Calculations on In3GaAl2Sb6 [Cm] (-2.4% uniaxial strain along [100]) with GGA-PBEsol yield a calculated band-gap energy of 0.25 eV.
With HSE06@PBE, we obtain for potassium monofluorophosphate [Pnma] a calculated band-gap energy of 6.47 eV.
With GW (G0W0@PBE), we obtain for In₂GeSiO₇ [Cm] a calculated band-gap energy of 4.37 eV.
With HSE06 hybrid DFT, we obtain for MgZnSi2O6 [R3] a calculated band-gap energy of 6.65 eV.
With HSE06 hybrid DFT, we obtain for an atomically thin sheet of yttrium chloride a calculated band-gap energy of 6.46 eV.
Calculations on AgCuO [Cmme] (-1% uniaxial strain along [001]) with HSE06 hybrid DFT (remark: doubtful: the step to a band edge, which was taken from another method's bands, may not hold here) yield a calculated band-gap energy of 1.58 eV.
Calculations on Co₃InSnS₂ [R3̄m] (+3% biaxial strain in the (11-20) plane) with SCAN yield a calculated band-gap energy of 0.30 eV.
Calculations on monoclinic wolframite scandium niobate with WC yield a calculated band-gap energy of 3.47 eV. Measurements on it find a band gap of 4.8 eV (monoclinic wolframite-type, powder, UV-vis diffuse reflectance).
Calculations on NaMgPt₄ [P6̄] with LAK yield a calculated band-gap energy of 0.00 eV.
Calculations on In₄NPAs₂ [Pm] (+2.4% uniaxial strain along [010], other dimensions held) with PBEsol+D3 yield a calculated band-gap energy of 0.00 eV.
With LAK, we obtain for Ga₂Al₄NSb₅ [P3m1] a calculated band-gap energy of 0.00 eV.
Calculations on NaAu2 [Fd-3m] (at 5 GPa) with GGA-PBEsol yield a calculated band-gap energy of 0.00 eV.